Calculations on Sc2InS (scandium indium sulfide) [R-3m, No. 166] with r²SCAN+D3(BJ) yield a formation energy from the elements of -1.4 eV/atom.
With HSE, we obtain for Cu substituting for Cd in CdInAsS [R3m] (1 in 7) a theoretical largest gap near E_F of 0.827 eV and a theoretical gap between the highest occupied and lowest unoccupied levels of 0.000 eV.
With r²SCAN, we obtain for Ge substituting for Si in SrIrSi [P213] (1 in 8) an a-axis lattice constant of 6.495 Å, an avg. dopant–NN distance (3 neighbors) of 2.415 Å and a relative variation of the volume per atom of 0.686 %.
Calculations on the (11-20) surface of Ti2V2C3N [R-3m, No. 166] (4.4 Å thick film) with GGA-PBEsol yield an E_surf of 3.6 J/m2.
With GAM, we obtain for Sn incorporated on the Hf sublattice (12-fold site) in a sheet of HfSTe (sublattice concentration 1/12) an electron work function of 4.9 eV.
With r²SCAN, we obtain for neutral antisite Cu on the Pt sublattice in intermetallic Pt2Pd9Cu [P4/mmm, No. 123] (48-atom cell, chemical potentials of the pure elements) a defect formation enthalpy ΔH_f of -0.1 eV.
Calculations on AgInTe2 (silver indium telluride) [I-42d, No. 122] with PET-MAD-S 1.6+D3(BJ) (machine-learned potential) yield a mean atomic volume of 33 Å^3/atom. Experimentally, it has a volume of 33.02 Å³/atom (diffraction).
Calculations on the (110) surface of TiAgAl2 [P4mm] (10.5 Å film) with DFT-LDA yield an electron work function of 4.3 eV.
Calculations on neutral antisite Au on the Zn sublattice in intermetallic MgScAu4Zn2 [R-3m, No. 166] (32-atom cell, chemical potentials of the pure elements) with GGA-PBEsol yield a defect formation enthalpy ΔH_f of -0.1 eV.
Calculations on intermetallic BaPdAgZn [R3m, No. 160] with GGA-PBEsol yield a lowest zone-centre optic mode frequency (negative when imaginary) of 56.23 cm^-1.
With HSEsol, we obtain for a neutral vacant Pt site in Ba2IrPtGe (barium iridium platinum germanide) [P4/nmm, No. 129] (supercell of 30 atoms) a DOS within ~0.4 eV of E_F of 0.352 states/eV per atom.
Calculations on neutral antisite Ti on the Nb sublattice (site 3 of 3) in Nb3TiC2Sn2 [P3m1, No. 156] (supercell of 32 atoms) with r²SCAN yield an average outward displacement of the defect's nearest neighbors of -0.034 Å and a largest host-atom relaxation distance of 0.034 Å.